Computed values

| Compound | Symmetry | Case | Method | Volume [Å³ per atom] | measured |
|---|---|---|---|---|---|
| 9R copper | - | - | PBEsol | 11 | Cu (Fm-3m): volume = 11.81 Å³/atom (diffraction) |
| Zn3La4 | R-3 | - | HISS | 28 | - |
| RuCo4NiIn2 | R-3m | - | r²SCAN | 13 | - |
| Sn2TiS4Se2 | P-3m1 | - | r2SCAN+D3(BJ) | 23 | - |
| Ti2Rh | I4/mmm | at 5 GPa | HSE06 | 15 | - |
| Y4La | I4/m | - | PBEsol | 32 | - |
| VCu3 | Fm-3m | - | HSE06 | 12 | - |
| In8Co | P-62m | -1.5% biaxial strain in the (0001) plane | PET-OMat-S (machine-learned potential) | 24 | - |
| Ni2VSi | P2_1/m | - | PBEsol | 11 | - |
| CoNiCuAl2 | P3m1 | at 3 GPa | PBEsol | 13 | - |
| Nb3Ni4 | I4/mmm | - | PBEsol | 14 | - |
| MnSrTeO6 | P312 | - | r²SCAN | 13 | - |
| μ-Ni6Nb7 | - | - | PBEsol | 14 | - |
| GaB3NP3 | Pm | - | BEEF-vdW | 12 | - |
| Y2Au2ZnHg2 | P-1 | P-1 order with 75% unlike pairs | PET-MAD-S 1.6 (machine-learned potential) | 22 | - |
| Pd8Fe | I4/mmm | spins alternating (110) planes | r²SCAN | 15 | - |